Calculated properties

Compound  Symmetry  Case  lab value  Method  Remark  Result
(XeF2)(N2O4)  P-1  (111) surface  -  r²SCAN+rVV10  -  surface formation energy 0.15 J/m²
Sr4Rh(010) slab  Cmce, no. 64  -  -  r²SCAN+rVV10  -  surface formation energy 0.37 J/m²
CuMg2InS4  I-42m, no. 121  -  -  r2SCAN  -  volume 22.0 Å3/atom
Ag2GeTe2Se(010) slab  Cmc21, no. 36  -  -  r²SCAN+rVV10  perhaps lowered by a distortion  surface formation energy 0.29 J/m²
Ca3Ag6In5  Immm, no. 71  -  -  r2SCAN  -  shear modulus 16 GPa; tensile modulus 45 GPa
beta-ZnP2  -  -  -  r2SCAN  -  total magnetic moment per atom 0.00 Bohr magnetons per atom
Cu2Ga2TeSe3  C2  -  -  AMSET without the carriers' screening of phonons (r²SCAN's bands fitted to HSE06's, with spin-orbit coupling)  -  μh (AMSET, 900 K) 24 cm²/Vs; AMSET power factor S²σ at optimal hole doping at 900 K 30.3 μW/(cm K²); thermoelectric power from AMSET for 10¹⁹ holes/cm³ at 900 K 468 uV/K; figure of merit zT at 900 K and optimal hole doping, using an assumed value of κl 1.28; AMSET hole mobility along the second-best axis at 900 K 23 cm²/Vs; Fröhlich scattering rate for holes in the pristine material at 900 K 89.1 per ps
ScAlO3 perovskite  Pnma, no. 62  -  volume 9.30 Å³/atom (diffraction)  HSE06  -  volume 9.2 Å3/atom
Mn2Te3O8  C2/c  -  -  r²SCAN+U  -  mean free path at which the normalized cumulative κph reaches 0.5 at 300 K in r²SCAN+U BTE calculations 19.7 nm; four-phonon contribution to the total scattering rate of heat-carrying phonons at 300 K (BTE, r2SCAN+U) 12.7 %; enhancement of lattice thermal conductivity by isotopic purification at 300 K (r2SCAN+U) 0.22 %
Ca2Pd4In3  C2/m  -  -  r2SCAN  -  compression modulus 56 GPa
Bi6MoO12  P21  -  -  r²SCANh  -  calculated bandgap 3.37 eV
FeTiSbO6  P42nm, no. 102  -  -  r²SCAN+U  -  compression modulus 215 GPa
Cu3Ru4O12  Im-3, no. 204  -  -  time-dependent r²SCAN  -  main EELS peak energy (TDDFT) 28.5 eV
B11 TiCu  -  -  TiCu (amorphous): density 6.25 g/cm³  r2SCAN  -  theoretical density 6.53 g/cm^3; ΔE vs. competing phases -9 meV atom⁻¹; density of states at the Fermi energy 0.59 per eV per atom
HfBeBi  P4/nmm, no. 129  -  -  r²SCAN+rVV10  -  theoretical density 10.89 g/cm^3; ΔE vs. competing phases 618 meV atom⁻¹; cohesion energy 4.04 eV/atom; density of states at the Fermi energy 0.49 per eV per atom
MgIn2S4  Fd-3m, no. 227  -  -  full matrix elements in PBEsol, on HSE06's bands  -  μh from full matrix elements 4 cm²/Vs